Computed values

[r²SCAN0] RbTi2(PO4)3 in R-3c, rhombohedral: C33 = 263 GPa, C44 = 93.7 GPa, C66 = 57.0 GPa
[PBE+D3] Ni2SiO4 spinel (remark: D3 may have made this false): ΔEf = -1.55 eV/atom; vs expt.: formation enthalpy = -2.058 eV/atom (powder, 298.15 K)
[HLE17] alpha-Ag3VO4, at the r²SCAN equilibrium geometry: computed smallest direct gap = 1.93 eV
[DFT-HSE06] Sr2CuO2Br2 in I4/mmm, tetragonal: computed smallest direct gap = 3.41 eV
[PBE+D3] orthorhombic Sb2Se3 in Pnma, orthorhombic (remark: without LO-TO splitting): ω_max(Γ) = 214 cm-1; vs expt.: highest zone-centre phonon = 213.3 cm⁻¹ (orthorhombic Pbnm, single crystal, Raman spectroscopy)
[DFT-HSE06] Tb3Fe5O12 in Ia-3d (remark: 4f moments left out): spin magnetic moment μS on the iron atom = 4.02 μB
[r²SCANh] LiGaS2 in Pna21: computed smallest direct gap = 4.33 eV; vs expt.: band gap = 4.15 eV
[vdW-DF2] A15 Cr3Ir: a-axis length = 4.780 Å; vs expt.: a = 4.668 Å (A15)
[MS2] rock salt BaSe in Fm-3m, cubic (remark: without LO-TO splitting): ω_max(Γ) = 105 cm-1; vs expt.: highest zone-centre phonon = 100 cm⁻¹ (infrared reflection TO mode)
[r²SCAN with independent particles and HSE06's gap, at long wavelengths] cubic BAs in F-43m, cubic, at the r²SCAN equilibrium geometry: refractive index = 2.91, optical birefringence = 0.000; vs expt.: refractive index = 3.04 (at 908 nm, Fabry-Perot interference)
[PET-MAD, Reuss's bound at 300 K, on a structure that the potential relaxed and DFT didn't] alunite (KAl3(SO4)2(OH)6): B0 = 49 GPa
[revPBE] orthorhombic I in Cmce, orthorhombic (remark: it relaxed far from the starting structure; of the electrons alone, at long wavelengths): refractive index = 2.34, optical birefringence = 1.80; vs expt.: refractive index = 3.34 (at 1800 nm)
[revPBE] weissbergite (TlSbS2): atomic volume = 40.7 Å^3/atom; vs expt.: volume = 26.66 Å³/atom (diffraction)
[r²SCAN0] chalcopyrite CuGaS2: B0 = 85 GPa; vs expt.: bulk modulus = 96 GPa
[BEEF-vdW] B2 FeAl: atomic volume = 12.2 Å^3/atom; vs expt.: volume = 12.32 Å³/atom (diffraction)
[DFT-r2SCAN] haydeeite (Cu3Mg(OH)6Cl2): energy required to separate the solid into free neutral atoms = 3.80 eV/atom
[DFT (LDA)] Fe2B2O5 in P-1: computed band gap = 0.16 eV; vs expt.: band gap = 3.6 eV (absorption edge from diffuse reflectance)
[DFT (LDA)] BaSm2CuO5 in Pnma, orthorhombic (remark: in its own antiferromagnetic order; 4f moments left out): total magnetic moment per atom = 0.00 μ_B/atom
[DFT (LDA)] schafarzikite (FeSb2O4) (remark: without LO-TO splitting): ω_max(Γ) = 637 cm-1; vs expt.: highest zone-centre phonon = 709 cm⁻¹ (polarised Raman)
[B3LYP] KSb5S8 in Pc, monoclinic (remark: it relaxed far from the starting structure): atomic volume = 33.1 Å^3/atom
[revPBE+D3] EuGa2Se4 in Fddd, orthorhombic: spin magnetic moment μS on the europium atom = 6.83 μB
[CAM-B3LYP] Pb2MnO4 in P-42_1c, tetragonal, structure from r2SCAN with a Hubbard U correction: computed smallest direct gap = 5.63 eV
[vdW-DF2] Hf2SnC MAX phase in P6_3/mmc, hexagonal: atomic volume = 18.6 Å^3/atom
[DFT-r2SCAN] monoclinic GeP: ΔEf = -0.02 eV/atom; vs expt.: formation enthalpy = -21 kJ/mol (298.15 K)